Computed values

PBEsol predicts that cubic MgSc (space group Pm-3m, No. 221) (on the lattice of MgAg) has a mean nearest-neighbor separation of 2.843 Å and an average of the 8 shortest interatomic distances from the Sc site of 2.843 Å.
PBEsol predicts that trigonal InGa₄AlAs₆ (space group P3m1, No. 156) (-1% uniaxial strain along [0001]) (remark: doubtful: the gap is so narrow that the bands may be inverted) has a harmonic mean of the directional hole effective masses of 0.091 m_0.
PBEsol predicts that tetragonal Cu₃Pd₃Sb₂ (space group I-4m2, No. 119) has a formation energy of -0.22 eV atom⁻¹.
PET-MAD-S 1.6 (machine-learned potential) gives Pd2Te2SeS (space group Pm) a formation energy of -0.31 eV atom⁻¹.
LDA predicts that SrZnSe2 (space group P3m1) (at 0.5 GPa) (remark: doubtful) has a harmonic mean of the directional hole effective masses of 1.931 m_0.
PBEsol gives trigonal Nd₂O₃ (neodymium sesquioxide) (space group P-3m1, No. 164) (+1% biaxial strain in the (0001) plane) a mean atomic volume of 14.6 A^3/atom. As measured, unstrained Nd2O3 (P321) has a volume of 15.35 Å³/atom (diffraction).
r2SCAN gives rhombohedral Bi (space group R-3m) a lowest zone-centre optic mode frequency (negative when imaginary) of 87.57 cm-1.
PBE gives tetragonal YIn₄N₅ (space group I4/m, No. 87) a C13 of 105.2 GPa, a C33 of 231.7 GPa, a C44 of 109.0 GPa, a Poisson's ratio (Voigt–Reuss–Hill average) of 0.254, a longitudinal wave velocity of the polycrystalline aggregate of 6.017 km s⁻¹ and a transverse sound velocity vt of the polycrystalline aggregate of 3.455 km s⁻¹.
PET-OMat-S (machine-learned potential) gives body-centered cubic platinum a mean atomic volume of 15.8 A^3/atom. When Pt (Fm-3m) is measured, the volume is 15.09 Å³/atom (diffraction).
r2SCAN+D4 predicts that AgCuAs2Se2 (space group Pmn21) (on the lattice of AgCuAs2S2) has an average DOS within approximately ±0.4 eV of the Fermi level of 0.106 states/eV per atom.
PBEsol predicts that Ta2WCo9 (space group R3m) (-0.75% uniaxial strain along [0001]) has a mean atomic volume of 11.3 A^3/atom.
PET-MAD-S 1.6 (machine-learned potential) predicts that tetragonal Li₂PbPBi (space group P4mm, No. 99) has a C11 of 65.88 GPa, a C12 of 16.80 GPa, a C13 of 21.59 GPa, a C33 of 48.71 GPa and a C44 of -2.85 GPa.
PBE0@PBE predicts that Nb2SnO6 (space group P-3m1) (at 2 GPa) has a theoretical lowest direct band-gap energy E_dir of 3.112 eV.
PBE+U predicts that double perovskite Sr₂FeCoO₆ (space group Fm-3m, No. 225) has a magnetization M of 0.63 Bohr magnetons per atom. In the lab, SrFe0.5Co0.5O3 (alloy, Pm-3m) shows a saturation moment per atom of 0.6 μB.
r2SCAN+rVV10 gives NaLiCr2F8 (space group Immm) (remark: doubtful: it includes the strain energy of another functional's geometry) a formation energy of -3.11 eV atom⁻¹.
GFN1-xTB (tight binding) predicts that hexagonal NbW₃S₈ (space group P-6m2, No. 187) (at 0.5 GPa) has a mean atomic volume of 16.8 A^3/atom.
WC gives trigonal K₂AgBr₃ (space group P-3m1, No. 164) a theoretical bandgap energy of 2.38 eV.
GFN1-xTB (tight binding) gives SnGeSi6 (space group Amm2) (-1.6% uniaxial strain along [010]) an energy relative to the unstrained structure of 1.917 meV/atom and a stress along the uniaxial loading direction (positive for tension) of -1.703 GPa.
LDA predicts that a sheet of Al2TeSe (+1% biaxial strain in its plane) has a VBM depth below vacuum of 5.68 eV.
SCAN predicts that monoclinic LaYF₆ (space group P2/m, No. 10) has a formation energy of -4.43 eV atom⁻¹.
PET-OMat-S (machine-learned potential) gives orthorhombic Cu₃In₅Sn₃Sb (space group Amm2, No. 38) a mean atomic volume of 24.7 A^3/atom.
PBEsol gives rhombohedral ordered Sc₀.₅In₀.₅N (space group R-3m, No. 166) (+2% biaxial strain in the (10-10) plane, other dimensions held) a theoretical bandgap energy of 1.52 eV.
vdW-DF-cx predicts that orthorhombic GeO₂ (germanium(IV) oxide) (space group C222₁, No. 20) has a theoretical bandgap energy of 3.15 eV. Measurements on GeO2 (rutile, P42/mnm) find a band gap of 4.6 eV.
PET-OMAD-S (machine-learned potential) predicts that a nanosheet of InI (indium monoiodide) (+1% uniaxial strain in its plane, at right angles to a shortest lattice vector) has a lowest zone-centre optic mode frequency (negative when imaginary) of 25.03 cm-1.